| formula | space group | case | theory | remark | result | lab value |
|---|---|---|---|---|---|---|
| PtSn4 | Ccce | - | optB88-vdW | - | density of states within about 0.2 eV of the Fermi level 0.321 states/eV per atom | - |
| Heusler MnCo2Sb | Fm-3m, cubic | - | PBE | doubtful | density of states within about 0.2 eV of the Fermi level 0.408 states/eV per atom; spin polarisation near the Fermi level 7.01 % | - |
| ordered Hf0.5Ti0.5Si | Pmc21, orthorhombic | - | PET-OMat-S (machine-learned potential) | - | energy of formation -0.77 eV/atom | - |
| ZnZr2NiIn | Cmmm | at 2.5 GPa | PBE | - | lattice constant a 10.19 Å; lattice constant b 10.32 Å; lattice constant c 3.435 Å; density 7.751 g/cm³; mean distance to the nearest neighbour 2.621 Å; shortest distance from Zr to its first shell of neighbours 2.585 Å | - |
| rock-salt ScN | Fm-3m | +3% biaxial strain in the (001) plane | LDA | - | lowest optical phonon at the zone centre (negative if imaginary) 210.5 cm⁻¹ | - |
| rock-salt ZnO | Fm-3m | - | PBEsol | - | computed smallest direct gap 1.885 eV | ZnO (P63mc): band gap 3.37 eV (powder, 10 K, photoluminescence) |
| Bi2S3 | R-3m, rhombohedral | -1% uniaxial deformation along [11-20] | PBEsol+D3(BJ) | - | energy relative to the unstrained cell 0.559 meV/atom; uniaxial stress, positive in tension -0.748 GPa | - |
| GaP | P63/mmc, hexagonal | 1.5 GPa | r²SCAN+rVV10 | - | volume 22.9 Å³/atom | GaP (F-43m) at ambient pressure: volume 20.24 Å³/atom (diffraction) |
| RbBH8O7 | P-1 | - | PBE+D3(BJ) | - | computed smallest direct gap 3.885 eV | - |
| BiCuSeO | P4/nmm | at 5 GPa | LDA | - | lowest optical phonon at the zone centre (negative if imaginary) 64.86 cm⁻¹ | - |
| Ga4N3P | P-43m, cubic | - | PET-OMAD-S (machine-learned potential) | - | Vickers hardness (empirical estimate) 11.79 GPa; longitudinal speed of sound in a polycrystal 6.694 km/s; transverse speed of sound in a polycrystal 3.776 km/s; elastic Debye temperature 527.4 K | - |
| HfGeSi2O8 | P3m1, trigonal | - | MACE-MPA-0 (machine-learned potential) | - | volume 21.2 Å³/atom | - |
| ordered Ge0.25Si0.75 | P-4m2, tetragonal | biaxially strained by +3.6% in the (100) plane | PBEsol | - | lattice constant c 5.673 Å; density 2.989 g/cm³; mean distance to the nearest neighbour 2.399 Å; shortest distance from Ge to its first shell of neighbours 2.417 Å; longest distance from Ge to its first shell of neighbours 2.458 Å; strain normal to the (100) plane -1.469 % | - |
| Cs5RbBr6 | P2/m | -0.8% uniaxial strain along [100] | PET-OMAD-S+D3(BJ) (machine-learned potential) | - | volume 34.7 Å³/atom | - |
| MoZrS4 | P-6m2, hexagonal | - | rSCAN | doubtful | density of states within about 0.2 eV of the Fermi level 0.140 states/eV per atom | - |
| Ba3TaTi2O9 | P4/mmm | - | PBE | - | lattice constant a 4.066 Å; lattice constant c 12.29 Å; density 6.803 g/cm³; mean distance to the nearest neighbour 2.172 Å; shortest distance from Ti to its first shell of neighbours 1.972 Å; longest distance from Ti to its first shell of neighbours 2.172 Å | - |
| MgSiO3 | C2/m, monoclinic | +0.75% uniaxial deformation along [010] | PBE | without LO-TO splitting | top optical phonon 1004 cm-1 | unstrained MgSiO3 (R-3): highest zone-centre phonon 802 cm⁻¹ (powder, 293 K, Raman spectroscopy) |
| LaKSiS4 | P21/m, monoclinic | -0.5% uniaxial deformation along [100] | BLYP+D3(BJ) | doubtful | hole mass (harmonic mean over directions) 0.736 m_e | - |
| 2H-CuInO2 | P63/mmc | - | PBE | - | volume 14.5 Å³/atom | CuInO2 (R-3m): volume 13.60 Å³/atom (diffraction) |
| B4 MgO | - | at the lattice parameters of ZnO | SevenNet-0 (machine-learned potential) | - | shear modulus (Hill average) 45.44 GPa; Young's modulus (Hill average) 119.1 GPa; elastic constant C11 175.2 GPa; elastic constant C12 83.52 GPa; elastic constant C13 70.53 GPa; elastic constant C33 149.2 GPa | unstrained MgO (Fm-3m): shear modulus 129 GPa (treated as isotropic solid); unstrained MgO (cubic, Fm-3m): Young's modulus 320 GPa |
| RuNb4VN6 | P3m1 | - | MACE-MPA-0 (machine-learned potential) | - | energy of formation -0.67 eV/atom | - |
| ordered AlP0.25As0.75 | Pmm2, orthorhombic | biaxially strained by -2.4% in the (001) plane | r2SCAN | - | energy relative to the unstrained cell 10.63 meV/atom; mean in-plane stress, positive in tension -3.253 GPa | - |
| Co2Sc3Ge3 | Cmcm, orthorhombic | - | PBEsol | - | volume 15.9 Å³/atom | volume 16.76 Å³/atom (diffraction) |
| Ru2TiTa | P4/mmm, tetragonal | - | LDA | - | mean Fermi velocity 3.278 10⁵ m/s | - |
| rock-salt CaO | - | 9 GPa | PBE+D3 | doubtful; without LO-TO splitting | top optical phonon 309 cm-1 | CaO (Fm-3m) at ambient pressure: highest zone-centre phonon 295 cm⁻¹ (infrared dielectric response) |
| Al2GaInSe6 | R3, rhombohedral | +1% uniaxial deformation along [11-20] | GW (G0W0@PBEsol) | doubtful: the step to a band edge, which was taken from another method's bands, may not hold here | computed band gap 0.79 eV | - |
| HfTaNbC3 | P3m1 | - | MACE-MPA-0 (machine-learned potential) | - | bulk modulus 331 GPa | - |
| Ga6P5As | P3m1, trigonal | - | SevenNet-0 (machine-learned potential) | - | volume 21.3 Å³/atom | - |
| BiGaO3 | R-3c, rhombohedral | - | revPBE | - | mean electron mass 0.45 m_e | - |
| NaP2BiSe6 | P21, monoclinic | biaxially strained by -1% in the (001) plane | PBE | - | volume 26.6 Å³/atom | - |
| HfSe2 | P21/c, monoclinic | +2% (100) biaxial strain, out-of-plane dimension fixed | PBE | doubtful | mean electronic relative permittivity 12.91; long-wavelength refractive index (mean over directions) 3.593 | unstrained HfSe2 (P-3m1): electronic permittivity 8.05 (in the basal plane, infrared reflectivity), refractive index 2.84 (at 589 nm, only one index listed) |
| In3GaSb4 | Amm2 | - | MS2 | - | computed band gap 0.00 eV | - |